| compound | symmetry | method | result | lab value |
|---|---|---|---|---|
| ScZr₂Ni₂ | P4/mbm, tetragonal | r2SCAN meta-GGA | shear modulus 35.5 GPa; Young's modulus 97.0 GPa; Poisson ratio 0.37; density 6.48 g/cm³; hydrostatic bulk modulus 121 GPa; universal anisotropy index 0.86 | - |
| Ta₂IrTe₆ | C2/m, monoclinic | r²SCAN+rVV10 | mean Bader basin volume (Ir) 19.6 Å³; mean Bader basin volume (Ta) 16.0 Å³; mean Bader basin volume (Te) 31.3 Å³ | - |
| TiZn₁₂ | I4/mmm, tetragonal | r2SCAN meta-GGA | field gradient Vzz (Ti) -1.68 ×10²¹ V/m²; field gradient's asymmetry (Ti) 0.00; quadrupole coupling size (Ti) 10.0 MHz; highest NQR line (Ti) 2.15 MHz | - |
| Ag₂CuGaS₄ | I-4, tetragonal | r2SCAN meta-GGA | electrons per atom (filled shells, Ag 4d) 9.7; band centre from the Fermi level (filled shells, Ag 4d) -3.59 eV; electrons per atom (filled shells, Cu 3d) 9.5; band centre from the Fermi level (filled shells, Cu 3d) -2.45 eV; electrons per atom (filled shells, Ga 4s) 1.0; band centre from the Fermi level (filled shells, Ga 4s) -8.18 eV | - |
| MnNiAl2 | P4/mmm | r2SCAN meta-GGA | nearest neighbours (Mn–Al) 2.55 Å; nearest neighbours (Ni–Al) 2.55 Å | - |
| Nb2GaN | P63/mmc | r2SCAN meta-GGA | bulk modulus 212 GPa | - |
| RbLiMnBr₄ | P2₁/m, monoclinic | r²SCAN+U+rVV10 | hole mass (along b) 0.59 m_e; hole mass (along a) 6.8 m_e | - |
| Ni3AuC | Pm-3m | r2SCAN meta-GGA | net magnetic moment 0.2 μB per atom | - |
| Cs₃TlCl₆ | P2₁/c, monoclinic | r²SCAN+rVV10 | nearest neighbours (Tl–Cl) 2.59 Å; nearest neighbours (Cs–Cl) 3.29 Å | - |
| ScCo₂Ga | P4/mmm, tetragonal | r2SCAN meta-GGA | field gradient Vzz (Sc) 0.82 ×10²¹ V/m²; field gradient's asymmetry (Sc) 0.00; quadrupole coupling size (Sc) 4.35 MHz; highest NQR line (Sc) 0.932 MHz; field gradient Vzz (Co) 2.16 ×10²¹ V/m²; field gradient's asymmetry (Co) 0.37 | - |
| PbGa2S4 | Fddd | r2SCAN meta-GGA | calculated least direct gap 2.84 eV; calculated band gap with spin-orbit coupling 2.34 eV | smallest direct gap 2.91 eV (300 K, optical absorption), band gap 2.67 eV (orthorhombic) |
| LaIrIn | Pnma, orthorhombic | r2SCAN meta-GGA | mean interband ε2 from 800 to 2500 nm 33 | - |
| BaSO₄ | Cmcm, orthorhombic | r²SCAN shifted to the HSE06 gap | refractive index at long wavelengths 1.59; electronic permittivity 2.52; refractive index at 589 nm 1.60; birefringence at long wavelengths 0.030; birefringence at 589 nm 0.032; Abbe number 76 | BaSO4 (barite, Pnma): refractive index 1.637 (at 589 nm, mean index), size of the birefringence 0.012 (at 589 nm, approximate value) |
| TiAgAl₂ | P4/mmm, tetragonal | r2SCAN meta-GGA | absorption of a small sphere in water (400 to 700 nm) 14 μm²/μm³; absorption of a small sphere in water (700 to 1350 nm) 7.2 μm²/μm³ | - |
| La3Pt4Zn2 | C2/m | r2SCAN meta-GGA | permittivity at 633 nm (ε1) -1.3; permittivity at 633 nm (ε2) 13 | - |
| Ta5NbTe12 | C2/m | r²SCAN+rVV10 | nearest neighbours (Ta–Te) 2.79 Å; nearest neighbours (Nb–Te) 2.80 Å | - |
| PaTe₂Cl₂ | C2/m, monoclinic | r²SCAN+rVV10 | calculated band gap 0.0 eV | - |
| La₅As₄N | I4, tetragonal | r²SCAN+rVV10 | quadrupole coupling size (N) 0.631 MHz; highest NQR line (N) 0.473 MHz | - |
| Y6NiS5 | C2/m | r2SCAN meta-GGA | nearest neighbours (Y–Ni) 2.67 Å; nearest neighbours (Y–S) 2.78 Å | - |
| BeP2N4 | R-3 | r2SCAN meta-GGA | electron density of states mass 1.1 m_e; effective density of conduction states at 300 K 3e+19 per cm³; distance to the next conduction band 0.28 eV; hole mass 1.1 m_e; hole density of states mass 1.8 m_e; effective density of valence states at 300 K 6e+19 per cm³ | - |
| NbGe2 | I4/mmm | r2SCAN meta-GGA | unscreened plasma energy of free electrons 5.43 eV; least unscreened plasma energy over polarisations 4.58 eV; lowest plasmon 19.22 eV; sunlight absorbed by an opaque piece 42 %; daylight through a 10 nm film 17 %; width of hyperbolic range 0.00 eV | - |
| Fr3MnO4 | Imm2 | r²SCAN+U+rVV10 | nearest neighbours (Mn–O) 1.69 Å; nearest neighbours (Fr–O) 2.81 Å | - |
| GaHfMoO₆ | P4₂nm, tetragonal | r²SCAN+U | electrons per atom (filled shells, Mo 4d) 3.4; band centre from the valence band top (filled shells, Mo 4d) -4.10 eV; electrons per atom (filled shells, O 2p) 4.9; band centre from the valence band top (filled shells, O 2p) -3.12 eV | - |
| Hf₂TiAu | P4/mmm, tetragonal | r2SCAN meta-GGA | unscreened plasma energy of free electrons 3.31 eV; least unscreened plasma energy over polarisations 2.76 eV; lowest plasmon 14.44 eV; plasmonic quality −ε1/ε2 at 633 nm 0.34; sunlight absorbed by an opaque piece 39 %; daylight through a 10 nm film 20 % | - |